Computed values

Task: estimate the LDA result for Cu4SbAs [P4mm] (+1.5% biaxial strain in the (001) plane).
Answer: density of states within about 0.2 eV of the Fermi level 0.341 states/eV per atom

Task: estimate the GGA-PBEsol result for ScCd4 [I4/m] (-2% uniaxial strain along [001]).
Answer: mean transverse strain 0.702 %

Q: What does MACE-MPA-0+D3(BJ) (machine-learned potential) give for ZrGeO4 [I-4m2] (remark: without LO-TO splitting)?
A: The top optical phonon is 697 cm-1.
As measured, ZrGeO4 (I41/a) has a highest zone-centre phonon of 802 cm⁻¹ (powder, Raman spectroscopy).

Q: What does PET-MAD-S 1.6 (machine-learned potential) give for Ge3C [P-4m2] (remark: without LO-TO splitting)?
A: The top optical phonon is 564 cm-1.

Q: What does GGA-PBE give for polar orthorhombic ZrO2 (+1% biaxial strain in the (001) plane)?
A: The hole mass (harmonic mean over directions) is 1.880 m_e, the energy relative to the unstrained cell is 2.725 meV/atom and the mean in-plane stress, positive in tension is 3.655 GPa.

Task: estimate the GGA-PBE result for PdNiGeSi [Pm].
Answer: density of states within about 0.2 eV of the Fermi level 0.258 states/eV per atom

Task: estimate the GGA-PBE result for CoCrO3 [R32].
Answer: energy of formation -1.5 eV/atom

Q: What does GGA-PBEsol give for PdCs2I6 [I4/mmm] (+1% biaxial strain in the (001) plane)?
A: The energy relative to the unstrained cell is 0.760 meV/atom and the mean in-plane stress, positive in tension is 0.318 GPa.